Q: What does anisotropic Eliashberg theory in PBEsol give for NbMoTe4 in Cm?
A: The anisotropic Eliashberg T_c is 5.7 K.

Q: What does anisotropic Eliashberg theory in PBEsol give for Li2CdTl in Fm-3m?
A: The anisotropic Eliashberg T_c is 1.1 K.

Task: estimate the anisotropic Eliashberg theory in PBEsol result for B2 ScCd in Pm-3m.
Answer: anisotropic Eliashberg T_c 0.0 K

Q: What does anisotropic Eliashberg theory in PBEsol give for ThCr2Si2-type LaIr2Si2?
A: The anisotropic Eliashberg T_c is 0.1 K.
In experiments on LaIr2Si2 (P4/nmm), the superconducting temperature is 1.56 K.

Q: What does anisotropic Eliashberg theory in PBEsol give for Lu2PdPt in Fm-3m?
A: The anisotropic Eliashberg T_c is 0.0 K.

Q: What does anisotropic Eliashberg theory in PBEsol give for hexagonal molybdenum monophosphide?
A: The anisotropic Eliashberg T_c is 0.0 K.

Task: estimate the anisotropic Eliashberg theory in PBEsol result for LiSn2Se3 in Immm.
Answer: anisotropic Eliashberg T_c 7.9 K

Task: estimate the anisotropic Eliashberg theory in PBEsol result for Au2BeGaPb in P4/nmm.
Answer: anisotropic Eliashberg T_c 4.7 K